GeSi3O8 (Cmmm), (001) plane strained biaxially by +0.8%
functional: rigid-ion Morse (force field)
volume: 9 Å³/atom

baddeleyite-type TiO2
functional: MACE-MPA-0 (machine-learned potential)
volume: 10 Å³/atom
expt.: volume 8.68 Å³/atom (diffraction)

Cd2AsBr (R3m)
functional: MACE-MPA-0 (machine-learned potential)
volume: 33 Å³/atom

CsInI4 (Cmmm)
functional: PET-MAD-S 1.6 (machine-learned potential)
volume: 51 Å³/atom
expt.: CsInI4 (P21/c): volume 47.41 Å³/atom (diffraction)

CuAu-I ordered GaInAs2 (P-4m2), at 1.5 GPa
functional: r2SCAN+rVV10
volume: 25 Å³/atom

BaCaF2Cl2 (R-3m)
functional: PBEsol
volume: 23 Å³/atom

CuSn4 (Ccce), (001) plane strained biaxially by -2%
functional: RPBE
volume: 25 Å³/atom

Hf4TiN5 (I4/mmm), (001) plane strained biaxially by +1%
functional: r2SCAN
volume: 11 Å³/atom